We ran PBE on ordered InAs<sub>0.5</sub>Sb<sub>0.5</sub> (space group No. 156) and found that its bulk modulus is 41 GPa.
We ran LDA on SiGe (space group P-6m2) and found that its volume is 20.6 Å³/atom.
When a P<sub>O</sub> center (site 8 of 9) in Pb<sub>3</sub>Zr<sub>2</sub>TiO<sub>9</sub> (space group No. 6) (11.1% P-doped) is calculated with PBEsol, the lattice constant a is 4.054 Å, the lattice constant b is 3.995 Å, the lattice constant c is 13.84 Å, the mean distance from the doped site to its 2 nearest neighbours is 2.770 Å and the change in volume per atom is 7.774 %.
When a sheet of WSSe (space group No. 8) (2 layers thick) is calculated with PBE (remark: doubtful), the electron affinity is 3.78 eV.
Measurements on undoped BiSbSe2Te (alloy, R-3m) find a band gap of 0.16 eV (300 K, onset of infrared transmittance). We ran r²SCAN0 on Ti substituting for Bi in BiSbSe2Te (space group R3m) (1 in 7) (remark: doubtful) and found that its calculated widest gap near the Fermi level is 1.178 eV.
We ran BLYP on ordered Sc<sub>0.8</sub>In<sub>0.2</sub>N (space group No. 166) and found that its elastic constant C13 is 78.16 GPa, its elastic constant C33 is 371.4 GPa, its elastic constant C44 is 101.2 GPa and its Poisson's ratio (Hill average) is 0.224.
When a (110) slab of IrRhZnGe (space group No. 216) (8.6 Å thick layer) is calculated with AM05 (remark: doubtful: it includes the strain energy of another functional's geometry), the surface energy is 1.46 J/m2.
When a Bi<sub>Se</sub> center (site 3 of 3) in ordered PdSe<sub>1.5</sub>S<sub>0.5</sub> (space group No. 4) (16.7% Bi-doped) is calculated with rVV10, the lattice constant a is 6.151 Å, the lattice constant b is 6.048 Å, the lattice constant c is 7.042 Å, the mean distance from the doped site to its 3 nearest neighbours is 2.712 Å and the change in volume per atom is -0.359 %.
When a Cu<sub>Li</sub> center (site 2 of 6) in Li<sub>3</sub>Mg<sub>2</sub> (space group No. 156) (substituted fraction x = 1/24) is calculated with PBEsol, the lattice constant a is 3.081 Å, the lattice constant c is 24.85 Å, the mean distance from the doped site to its 12 nearest neighbours is 2.945 Å and the change in volume per atom is -2.552 %.
Experimentally, BeO (P63mc) has an electron affinity of 1.5 eV. We ran WC on the (110) surface of BeO (space group P42/mnm) (8.2 Å film) (remark: doubtful: the cell's symmetry or starting geometry may have kept it from a lower structure) and found that its electron affinity is 3.16 eV.
We ran r2SCAN on a (11-20) slab of ordered Cd<sub>0.5</sub>Hg<sub>0.5</sub>Se<sub>0.5</sub>Te<sub>0.5</sub> (space group No. 156) (4.5 Å thick layer) (remark: doubtful: it includes the strain energy of another functional's geometry) and found that its surface energy is 0.17 J/m2.
We ran PET-OMat-S (machine-learned potential) on ZrTiNiSi<sub>3</sub> (space group No. 38) and found that its shear modulus (Hill average) is 61.31 GPa, its Young's modulus (Hill average) is 158.6 GPa, its Poisson's ratio (Hill average) is 0.293, its longitudinal speed of sound in a polycrystal is 6.375 km/s, its transverse speed of sound in a polycrystal is 3.449 km/s and its elastic Debye temperature is 463.2 K.
When a (11-20) slab of CoFe (space group No. 187) (4.8 Å thick layer) is calculated with PBEsol (remark: doubtful), the largest spin moment on one atom is 2.884 μB.
When NaLiAg8Cl10 (space group P-1) is calculated with GFN1-xTB (tight binding) (remark: doubtful: it relaxed to a cell whose proportions differ from the given one's by over 8%), the volume is 19.8 Å³/atom.
When a (100) slab of W<sub>2</sub>MoSi<sub>6</sub> (space group No. 12) (15.6 Å thick layer) is calculated with r²SCAN+SOC (remark: doubtful: it includes the strain energy of another functional's geometry), the surface energy is 2.61 J/m2.
When a N<sub>O</sub> center (next to 1 Zr) in ordered PbZr<sub>0.5</sub>Ti<sub>0.5</sub>O<sub>3</sub> (space group No. 107) (substituted fraction x = 1/18) is calculated with PBEsol (remark: doubtful: the moment doesn't fit the electron count, so bands are partly filled on this k-mesh), the net spin moment of the cell is 0.750 μB and the largest spin moment on one atom is 0.447 μB.
We ran rev-vdW-DF2 on a neutral V<sub>I</sub> center in GeBrI (space group No. 156) (27-atom supercell) (remark: doubtful: the moment doesn't fit the electron count, so bands are partly filled on this k-mesh) and found that its net spin moment of the cell is 0.745 μB and its largest spin moment on one atom is 0.073 μB.
We ran HSE06@PBE on a Cl<sub>O</sub> center (site 1 of 5) in Y<sub>2</sub>GeSiO<sub>7</sub> (space group No. 8) (substituted fraction x = 1/21) and found that its calculated gap between filled and empty levels is 1.768 eV, its net spin moment of the cell is 1 μB and its largest spin moment on one atom is 0.192 μB.
In the lab, LiBr (Fm-3m) shows a bulk modulus of 23.52 GPa (298 K, isothermal). When NaCl-type LiBr is calculated with r2SCAN, the bulk modulus is 28 GPa.
We ran WC on a sheet of AlN and found that its ionization energy is 5.40 eV.
We ran BLYP on a Ga<sub>Al</sub> center (next to 4 Ag and 8 Al) in AgAl<sub>3</sub> (space group No. 65) (substituted fraction x = 1/24) and found that its density of states within about 0.4 eV of the Fermi level is 0.333 states/eV per atom.
When a Zn<sub>Ga</sub> center (site 2 of 4) in Ga<sub>4</sub>N<sub>3</sub>P (space group No. 156) (substituted fraction x = 1/16) is calculated with PBEsol, the density of states within about 0.4 eV of the Fermi level is 0.055 states/eV per atom.
When a (111) film of Rb<sub>2</sub>SbCl<sub>6</sub> (≈12 Å thick, Rb → Cs substitution at the outermost Rb sites) is calculated with r²SCAN+D3(BJ), the density of states within about 0.2 eV of the Fermi level is 0.378 states/eV per atom.
When TaSiC<sub>2</sub> (space group No. 186) is calculated with r2SCAN, the density of states within about 0.4 eV of the Fermi level is 0.232 states/eV per atom.